According to r²SCAN, Sr4Zn2SbAsBi2 (Cm) has an average volume per atom of 32.5 A^3/atom.

According to PET-OMAD-S (machine-learned potential), ordered Mg₀.₈₇₅Hg₀.₁₂₅O (Cmmm, no. 65) has an average volume per atom of 10.1 A^3/atom.

In experiments on PdSe2 (Pbca) at ambient pressure, the volume is 21.20 Å³/atom (diffraction). According to PET-MAD-S 1.6 (machine-learned potential), 1T-PdSe₂ (P3̄m1, no. 164) (external pressure of 15 GPa) has an average volume per atom of 17.3 A^3/atom.

According to PET-MAD-S 1.6+D3(BJ) (machine-learned potential), HfZnCu₂S₄ (I4̄2m, no. 121) (-0.8% equibiaxial strain in (001)) has an average volume per atom of 19.3 A^3/atom.